compound & symmetry & system & functional & atomic volume [Å³ per atom] & experiment \\
\hline
Hf$_{3}$TiTa$_{4}$Si$_{4}$ (hafnium titanium tantalum silicide) & Amm2 & uniaxially strained by -2% along [010] & PET-OMat-S (machine-learned potential) & 17.4 & - \\
Cs$_{3}$AuGe$_{4}$ (cesium gold germanide) & Pmmn & uniaxially strained by -0.5% along [010] & PBEsol & 35.2 & unstrained Cs3AuGe4 (Pmmn): volume 35.69 Å³/atom (diffraction) \\
Nb$_{7}$Si (niobium silicide) & I4/mmm & - & r2SCAN & 17.4 & - \\
SrTa$_{2}$O$_{6}$ (strontium tantalum oxide) & P-31m & -1.2% (10-10) biaxial strain & PBEsol & 14.1 & unstrained SrTa2O6 (Pnma): volume 13.12 Å³/atom (diffraction) \\
wurtzite CdS & P6$_{3}$mc & - & AM05 & 25.0 & volume 25.12 Å³/atom (diffraction) \\
MgCdTe$_{2}$ (magnesium cadmium telluride) & Amm2 & uniaxially strained by +2% along [010] & PET-OMAD-S (machine-learned potential) & 34.1 & - \\
PbSnGe$_{3}$Si & Cm & 57% unlike-species pairs, Cm ordering & SevenNet-0 (machine-learned potential) & 28.4 & - \\
Pd$_{4}$Ge (palladium germanide) & P-1 & - & PBEsol & 14.6 & - \\